First-principles data

[PBEsol] Ta2V2HfCr7Mo4 (space group I-42m, tetragonal): heat of formation = 0.1 eV per atom
[PET-OMat-S (machine-learned potential)] VMo2SiN2 (space group P4mm, tetragonal) (remark: without LO-TO splitting): highest optical phonon frequency at Γ = 571 cm-1
[r2SCAN+rVV10] TiNi5 (space group P63/mmc): density of states within about 0.4 eV of the Fermi energy = 1.193 states/eV per atom, energy relative to the Cmmm phase = 115.0 meV/atom
[PBEsol] V3Cr3Ge2 (space group R32, rhombohedral): density = 7.711 g/cm^3, average nearest-neighbour interatomic distance = 2.370 Å, a-axis lattice constant = 6.512 Å, c-axis lattice parameter = 7.987 Å, average nearest-neighbor distance at the 14-coordinate V site = 2.678 Å
[MS0] LaCo2Ge2 (space group I4/mmm, tetragonal) (remark: doubtful: it includes the strain energy of another functional's geometry): heat of formation = -0.6 eV per atom
[HSE06] Pb3Ti2O5F4 (space group I4/mmm, tetragonal), at 4 GPa: computed E_g (direct) = 3.245 eV
[Stillinger-Weber (force field)] wurtzite ZnTe (space group P63mc), -1.5% biaxial strain in the (11-20) plane: E_strained − E_unstrained = 3.313 meV/atom, direction-averaged in-plane stress σ_ip (positive for tension) = -1.278 GPa
[mBEEF] C15 ZrZn2: volume = 17 Å³ per atom [expt.: volume 16.86 Å³/atom (diffraction)]
[PBEsol] Ta3Fe2Cu (space group P4/mmm, tetragonal): volume = 14 Å³ per atom
[mTASK] ordered Mg0.5Zn0.5MoN2 (space group P-3m1, trigonal) (remark: doubtful): m_e* = 0.70 m₀
[PBEsol+DMFT] MnCo2Al2Ga2 (space group P4mm, tetragonal): largest local d moment surviving at long times in the paramagnet = 1.560 μB, max. instantaneous d moment = 2.355 μB, mass enhancement factor = 2.688
[r2SCAN] tin ditelluride (space group Pa-3, cubic), (111)-plane biaxial strain: +3%: E_strained − E_unstrained = 4.352 meV/atom, direction-averaged in-plane stress σ_ip (positive for tension) = 0.669 GPa